{"compound": "wurtzite ZnS", "space_group": "P6_3mc, hexagonal", "system": "at 2.5 GPa", "experimental value": "ZnS (F-43m) at ambient pressure: highest zone-centre phonon = 277 cm⁻¹ (Raman scattering at room temperature)", "method": "DFT-PBEsol", "remark": "without LO-TO splitting", "ω_max(Γ) [cm⁻¹]": 352}
{"compound": "rock salt ScS", "space_group": "Fm-3m, cubic", "system": "at 2 GPa", "method": "DFT-r2SCAN", "remark": "without LO-TO splitting", "ω_max(Γ) [cm⁻¹]": 328}
{"compound": "c-BP", "experimental value": "highest zone-centre phonon = 794 cm⁻¹ (zinc blende, 300 K, Raman scattering)", "method": "DFT-PBEsol", "remark": "without LO-TO splitting", "ω_max(Γ) [cm⁻¹]": 811}
{"compound": "CaSn2Sb2", "space_group": "P-3m1", "method": "PET-OMAD-S (machine-learned potential)", "remark": "without LO-TO splitting", "ω_max(Γ) [cm⁻¹]": 116}
{"compound": "anatase-type ZrO2", "experimental value": "ZrO2 (monoclinic, P21/c): highest zone-centre phonon = 753 cm⁻¹ (powder, Raman spectroscopy)", "method": "DFT (LDA)", "remark": "without LO-TO splitting", "ω_max(Γ) [cm⁻¹]": 635}
{"compound": "Ga2AlP2As", "space_group": "P3m1", "method": "DFT-PBEsol", "remark": "without LO-TO splitting", "ω_max(Γ) [cm⁻¹]": 435}
{"compound": "MgO", "space_group": "Fm-3m, cubic", "system": "at 4.5 GPa", "experimental value": "MgO (rocksalt, Fm-3m) at ambient pressure: highest zone-centre phonon = 396 cm⁻¹ (single crystal, 300 K, infrared spectroscopic ellipsometry)", "method": "DFT-PBE", "remark": "without LO-TO splitting", "ω_max(Γ) [cm⁻¹]": 400}
{"compound": "ZnNa2Ge", "space_group": "F-43m, cubic", "method": "DFT-PBEsol", "remark": "without LO-TO splitting", "ω_max(Γ) [cm⁻¹]": 214}
{"compound": "Sn2Pb", "space_group": "Fm-3m, cubic", "method": "DFT-PBEsol", "remark": "without LO-TO splitting", "ω_max(Γ) [cm⁻¹]": 95}
{"compound": "Zn2SeTe", "space_group": "P-4m2", "system": "at 2 GPa", "method": "DFT-PBEsol", "remark": "without LO-TO splitting", "ω_max(Γ) [cm⁻¹]": 210}
{"compound": "rock-salt NbC", "space_group": "Fm-3m", "system": "at 7.5 GPa", "experimental value": "NbC (Fm-3m) at ambient pressure: zone-centre TO phonon = 17 THz (zone-centre optical mode, TO and LO not distinguished)", "method": "DFT-PBE", "remark": "without LO-TO splitting", "ω_max(Γ) [cm⁻¹]": 543}
{"compound": "CsI", "space_group": "Fm-3m", "experimental value": "CsI (Pm-3m): highest zone-centre phonon = 63.71 cm⁻¹ (measured phonon dispersion)", "method": "DFT-PBE", "remark": "without LO-TO splitting", "ω_max(Γ) [cm⁻¹]": 54}
{"compound": "rock-salt ScAs", "space_group": "Fm-3m", "method": "DFT (LDA)", "remark": "without LO-TO splitting", "ω_max(Γ) [cm⁻¹]": 258}
{"compound": "Hf2TaC3", "space_group": "P-3m1, trigonal", "method": "DFT-r2SCAN", "remark": "without LO-TO splitting", "ω_max(Γ) [cm⁻¹]": 662}
{"compound": "CsCl-type GaCo", "method": "DFT-r2SCAN", "remark": "without LO-TO splitting", "ω_max(Γ) [cm⁻¹]": 245}
{"compound": "AlB2-type VB2", "space_group": "P6/mmm, hexagonal", "method": "DFT-r2SCAN", "remark": "without LO-TO splitting", "ω_max(Γ) [cm⁻¹]": 937}
{"compound": "fluorite-type NiSi2", "system": "+1.5% shear strain between [001] and [110]", "method": "DFT-PBEsol", "remark": "without LO-TO splitting", "ω_max(Γ) [cm⁻¹]": 336}
{"compound": "GaAlScN3", "space_group": "P3m1, trigonal", "method": "DFT-PBEsol", "remark": "without LO-TO splitting", "ω_max(Γ) [cm⁻¹]": 701}
{"compound": "NaAlSi", "space_group": "P4/nmm", "system": "at 2 GPa", "method": "PET-OMAD-S (machine-learned potential)", "remark": "without LO-TO splitting", "ω_max(Γ) [cm⁻¹]": 406}
{"compound": "hexagonal close-packed Y", "system": "+1% biaxial strain in the (0001) plane", "method": "AM05", "remark": "without LO-TO splitting", "ω_max(Γ) [cm⁻¹]": 159}
{"compound": "TaRuSb", "space_group": "F-43m", "method": "DFT (LDA)", "remark": "without LO-TO splitting", "ω_max(Γ) [cm⁻¹]": 239}
{"compound": "SrNaAs", "space_group": "P-62m, hexagonal", "method": "DFT-PBEsol", "remark": "without LO-TO splitting", "ω_max(Γ) [cm⁻¹]": 217}
{"compound": "auricupride (Cu3Au)", "system": "at 8 GPa", "method": "PET-OMAD-S (machine-learned potential)", "remark": "without LO-TO splitting", "ω_max(Γ) [cm⁻¹]": 246}
{"compound": "C14 Mg2Ca", "method": "DFT-PBEsol", "remark": "without LO-TO splitting", "ω_max(Γ) [cm⁻¹]": 285}
{"compound": "L12 InAg3", "system": "-1% biaxial strain in the (001) plane", "method": "DFT-r2SCAN", "remark": "without LO-TO splitting", "ω_max(Γ) [cm⁻¹]": 148}
{"compound": "Nb2ZrC", "space_group": "P6_3/mmc, hexagonal", "method": "PET-OMat-S (machine-learned potential)", "remark": "without LO-TO splitting", "ω_max(Γ) [cm⁻¹]": 587}
{"compound": "Ti2ZrHfN4", "space_group": "I-4m2, tetragonal", "method": "PET-MAD-S 1.6 (machine-learned potential)", "remark": "without LO-TO splitting", "ω_max(Γ) [cm⁻¹]": 546}
{"compound": "RhMoNbTi", "space_group": "F-43m, cubic", "method": "SevenNet-0 (machine-learned potential)", "remark": "without LO-TO splitting", "ω_max(Γ) [cm⁻¹]": 138}
{"compound": "AgRu3", "space_group": "P4/mmm, tetragonal", "method": "DFT-PBE", "remark": "without LO-TO splitting", "ω_max(Γ) [cm⁻¹]": 198}
{"compound": "Pb3La", "space_group": "Pm-3m, cubic", "method": "PBE+D3(BJ)", "remark": "without LO-TO splitting", "ω_max(Γ) [cm⁻¹]": 120}
{"compound": "zinc blende SiGe", "system": "-2.4% biaxial strain in the (001) plane", "experimental value": "Si0.5Ge0.5 (diamond-type random alloy, Fd-3m): highest zone-centre phonon = 490 cm⁻¹ (film, 300 K, Raman scattering)", "method": "PET-OMat-S (machine-learned potential)", "remark": "without LO-TO splitting", "ω_max(Γ) [cm⁻¹]": 413}
{"compound": "Al2AgCo", "space_group": "Fm-3m, cubic", "method": "DFT-r2SCAN", "remark": "without LO-TO splitting", "ω_max(Γ) [cm⁻¹]": 292}